Simulation summary

C40 niobium disilicide by phonons alone in r2SCAN, at 300 K → electron mean free path λ at 300 K (r2SCAN) 8.1 nm
Ti5NbC5 [Cm] by r2SCAN+rVV10 → shear modulus μ 173 GPa, Young's modulus 412 GPa
ilmenite sodium metaantimonate by Boltzmann equation in r2SCAN → coherence fraction κ$_C$/(κ$_P$ + κ$_C$) at 300 K from r2SCAN BTE calculations 2.30 %, lattice thermal conductivity anisotropy κ$_{max}$/κ$_{min}$ at 300 K (r2SCAN) 3.84, κ$_{lat}$ along the lowest-conductivity axis (T = 300 K, r²SCAN) 3.09 W/(m·K), mean phonon Γ/ω (r2SCAN, 300 K) 1.4 %, BTE-calculated mean phonon thermal conductivity κ$_{ph}$ at 300 K using the r²SCAN functional 8.96 W/(m·K)
trigonal YSc$_2$N$_3$ [P-3m1, No. 164] by Boltzmann equation in r2SCAN → BTE-calculated mean phonon thermal conductivity κ$_{ph}$ at 300 K using the r²SCAN functional 15.89 W/(m·K), lowest principal lattice thermal conductivity at 300 K from the phonon Boltzmann equation with r2SCAN force constants 14.85 W/(m·K), ratio of κ$_L$ in the most conductive direction to that in the least conductive at 300 K (Boltzmann transport, r²SCAN) 1.11, average phonon linewidth-to-frequency ratio at 300 K from the Boltzmann transport equation with r2SCAN 1.70 %, coherence fraction κ$_C$/(κ$_P$ + κ$_C$) at 300 K from r2SCAN BTE calculations 2.64 %
monoclinic AgMgInSe$_3$ [Cm, No. 8] by AMSET without the carriers' screening of phonons (r2SCAN's bands fitted to HSE06's, with spin-orbit coupling) → ratio of POP to total scattering rate for electrons in the pristine crystal at T = 600 K 95 %, ratio of the maximum n-type power factor along the best axis to the worst-axis power factor at the same carrier concentration (AMSET, 600 K) 1.4, maximum n-type power factor along the best axis at 600 K (AMSET) 5.0 μW/(cm K²), σ (AMSET, n$_e$ = 10¹⁹ cm⁻³, T = 600 K) 146 S/cm, AMSET carrier mobility at an n-type doping level of 10¹⁹ cm⁻³ and T = 600 K 91 cm² V⁻¹ s⁻¹
tetragonal Ba$_3$Hf$_2$O$_7$ [I4/mmm, No. 139] by r2SCAN, of the electrons alone, at long wavelengths → Δn 0.012, optical refractive index 2.040
ErNi3Al9 [R32] by r2SCAN → width of the photon-energy interval showing hyperbolic behaviour 0.00 eV, CIE 1976 a,b chroma 4, CIELAB L* 77, a* (+ red, − green) 0.00, b* color value (+ yellow, − blue) -4, lowest plasma energy E$_p$ over electric-field directions 3.22 eV
CuCdAlTe3 [Cm] by HSEsol → net spin moment 0.0 μ_B/atom
monoclinic Th$_4$B$_2$C$_5$ [C2/m, No. 12] by r2SCAN → cell volume per atom 16 A^3/atom
orthorhombic LaInS$_3$ [Pnma, No. 62], temperature: 300 by Boltzmann equation in the hybrid HSE06 → orientation-averaged phonon thermal conductivity at 300 K calculated with the HSE06 hybrid functional 1.73 W/(m·K), κ$_L$ along the lowest-κ direction at 300 K (HSE06, BTE) 1.53 W/(m·K), ratio of largest to smallest principal lattice thermal conductivity at 300 K from the phonon Boltzmann equation at the HSE06 level 1.35, HSE06-BTE average phonon linewidth normalized by frequency at 300 K 3.57 %, proportion of lattice thermal conductivity due to interband phonon tunnelling at 300 K (Boltzmann transport, HSE06) 15.85 %
hexagonal U$_2$Ir$_3$Ga [P6$_3$/mmc, No. 194] by r2SCAN → K$_0$ 199 GPa
orthorhombic CdBeS$_2$ [Pna2$_1$, No. 33] by r2SCAN → κ$_L$ along the highest-κ direction at 300 K (r2SCAN, BTE) 8.37 W/(m·K), lattice thermal conductivity enhancement on isotopic purification at 300 K (r2SCAN) 2.73 %
ErCu6O8Cl [Fm-3m] by r2SCAN+U → cell volume per atom 12 A^3/atom
monoclinic LiNb$_{13}$O$_{33}$ [C2/m, No. 12] by r2SCANh → ε$_∞$ 4.59, wavenumber of the lowest optical phonon at the Γ point -247 cm-1, highest phonon frequency at Γ with the non-analytical term correction 1033 cm-1
Ni2MnIn [Fm-3m] by r2SCAN → calculated density 8.70 g/cc, formation energy ΔE$_{cp}$ relative to the most competing phases 52 meV atom⁻¹, atomization energy per atom 3.93 eV/atom, N(E$_F$) 0.85 per eV per atom
hexagonal YAu$_2$Zn$_3$ (0001) surface [P6/mmm, No. 191] by r2SCAN → surface energy per unit area 1.3 J m-2
rhombohedral ScAsO$_3$ [R3m, No. 160] by r2SCAN → maximum shear piezoelectric coefficient 28.0 pC/N, max. thickness-shear k² 16.0 %
ScCo2Si2 [I4/mmm] by r2SCAN with the coupling to phonons → γ (r2SCAN, with SOC correction if any) 5.63 mJ/(mol K²)
cubic strontium titanium trioxide (100) surface by r2SCAN → ionisation energy 4.2 eV; vs measured: SrTiO3 (cubic perovskite, Pm-3m): ionisation energy 7.5 eV ((001) face, photoelectron spectroscopy)
tetragonal La$_3$S$_4$ [I4/mmm, No. 139] by r2SCAN → phonon-limited resistivity at 300 K along the most conductive direction (r2SCAN, with any spin-orbit correction) 31.83 μΩ-cm
monoclinic GeAsTe (100) surface [C2/m, No. 12] by r2SCAN+rVV10 → surface energy per unit area 0.2 J m-2
tetragonal SmZrSn [I4/mmm, No. 139] by r2SCAN → cell volume per atom 27 A^3/atom
(104)-oriented tetragonal Fe2Ge2Nd surface [I4/mmm] by r2SCAN → surface energy per unit area 1.3 J m-2
orthorhombic BaYAgSe$_3$ [Cmcm, No. 63] by HSEsol, of the electrons alone, at long wavelengths → Δn 0.127, optical refractive index 2.544
cubic ordered ZnSe$_{0.25}$S$_{0.75}$ [P-43m, No. 215] by r2SCAN → cell volume per atom 20 A^3/atom
orthorhombic HfCuSi (013) surface [Pnma, No. 62] by r2SCAN → surface energy per unit area 2.1 J m-2
L12 Fe$_3$Ga [Pm-3m, No. 221] by r2SCAN → width of the photon-energy interval showing hyperbolic behaviour 0.00 eV, CIE 1976 a,b chroma 8, CIELAB L* 85, a* (+ red, − green) 2, b* color value (+ yellow, − blue) 8, lowest plasma energy E$_p$ over electric-field directions 3.69 eV
hexagonal GaZr$_3$N$_2$ (20-21) surface [P6$_3$/mmc, No. 194] by r2SCAN → surface energy per unit area 1.7 J m-2
cubic Tl$_3$TaS$_4$ [I-43m, No. 217] by r2SCAN → cell volume per atom 29 A^3/atom; vs measured: volume 28.20 Å³/atom (diffraction)
tetragonal Ag$_2$GaAlSe$_4$ [I-4, No. 82] by PBEsol, with HSE06's band energies → acoustic phonon contribution to electron resistivity (to the nearest 5%) 0.00 %, momentum relaxation time τ$_m$ of electrons 70 fs, μ$_e$ (best axis, full e–ph matrix elements) 820 cm² V⁻¹ s⁻¹, abs(S) at n$_e$ = 10¹⁸ cm⁻³ (same model) 230 μV K⁻¹, HSE06 electron DOS effective mass 0.15 m0, μ$_n$ in the basal plane of a hexagonal, trigonal or tetragonal structure 760 cm² V⁻¹ s⁻¹
orthorhombic SrYCuS$_3$ [Pnma, No. 62] by r2SCAN+rVV10 → shear modulus μ 35 GPa, Young's modulus 89 GPa
triclinic (XeF$_2$)(N$_2$O$_4$) [P-1, No. 2] by optB86b-vdW → net spin moment 0.0 μ_B/atom